Computed values

At the DFT (PBE) level, τ-AlMn shows a maximum on-site magnetic moment of 2.33 Bohr magnetons, a saturation magnetisation μ_0M_s of 1.03 T, a Fermi-level spin polarization magnitude of 36 % and a lowest energy among non-FM spin configurations, referenced to FM of 2 meV per magnetic atom. Experiment gives AlMn (phase not stated) a saturation magnetisation of 0.704 T. Experiment gives AlMn (τ, P4/mmm) an ordered moment of 1.94 μB (for Mn).

At the hybrid DFT (HSE06) level, Ge2InRbTe6 in P1 shows a calculated bandgap of 1.63 eV.

At the DFT (r2SCAN) level, Hg2Li2O3 in Cmcm shows a calculated density of 7.36 g/cm^3, an energy above the lowest-energy combination of other phases of 45 meV atom⁻¹ and a cohesive energy of the solid of 2.93 eV per atom.

At the HSEsol level, Br5InK4 in I4/m shows a V/N of 35.1 Å³/atom.

At the r²SCAN+rVV10 level, Rb2Mn3S4 in P1 shows a magnetic moment per atom of 0.56 μB/atom.

At the DFT (PBE) level, AuSiY in P63mc shows a heat of formation of -0.85 eV per atom.

At the r²SCAN+U+rVV10 level, Cl5MnRb2 in Cmcm (remark: the magnetic order is undecided) shows a magnetic moment per atom of 0.50 μB/atom.

At the hybrid DFT (HSE06) level, LiFeO2 in Pnnm shows a calculated bandgap of 2.61 eV.

According to DFT (r2SCAN), MgPtSi in Pnma has a ħω_p (minimum over directions) of 3.03 eV, a largest principal value of the plasma frequency tensor of 5.87 eV, an RMS Fermi velocity vF,rms of 7.15 10⁵ m/s, a resistivity scaling figure of merit ρ0 × λ of 16.7 10⁻¹⁶ Ω m², a ρ × λ (best axis) of 11.5 10⁻¹⁶ Ω m² and a highest ρλ among the transport axes of 34.7 10⁻¹⁶ Ω m².

At the DFT (PBE) level, CsCl-type FeSi shows a shear modulus of elasticity of 111 GPa and a Young's modulus of 287 GPa. In experiments on FeSi (P213), the shear modulus is 116.5 GPa (ultrasonic interferometry with synchrotron X-rays) and the Young's modulus is 310 GPa.

At the DFT (r2SCAN) level, Cs10Ag5F16 in I4/m shows a heat of formation of -2.29 eV per atom.

According to DFT (PBE), Sc3AlO in Pm-3m has a heat of formation of -1.46 eV per atom.

At the hybrid DFT (HSE06) level, CO3Sr in P21/m shows a V/N of 13.5 Å³/atom. As measured, CO3Sr (Pnma) has a volume of 12.84 Å³/atom (diffraction).

According to hybrid DFT (HSE06), CuLuSe2 in I-42d has a calculated bandgap of 2.48 eV.

At the DFT (r2SCAN) level, O4OsTc in P21 shows a heat of formation of -1.35 eV per atom.

According to hybrid DFT (HSE06), orthorhombic F2Pb has a calculated minimum direct band gap of 5.79 eV. In the lab, F2Pb (cubic, Fm-3m) shows a band gap of 5.0 eV.

At the DFT (r2SCAN) level, O6Pr2 in R-3c shows a calculated density of 5.87 g/cm^3 and an energy above the lowest-energy combination of other phases of 122 meV atom⁻¹.

According to DFT (r2SCAN), Y3AlI3 in P-31m has a V/N of 35.8 Å³/atom.

At the r²SCAN+rVV10 level, La2O2Se in P-3m1 shows a heat of formation of -3.44 eV per atom.

According to DFT (r2SCAN), CuF4Mg in I41md has a V/N of 11.0 Å³/atom.

According to r²SCAN+U, F5FeK in C2/c has a magnetic moment per atom of 0.00 μB/atom.

At the DFT (r2SCAN) level, Br3Ca3P in Pm-3m shows a clamped-ion permittivity ε∞ computed with the r2SCAN functional of 4.49.

According to r²SCAN+rVV10, FeI2 in P42/nmc has a magnetic moment per atom of 0.00 μB/atom.

According to DFT (r2SCAN), IrSi2V5 in Pmmm has a V/N of 12.8 Å³/atom.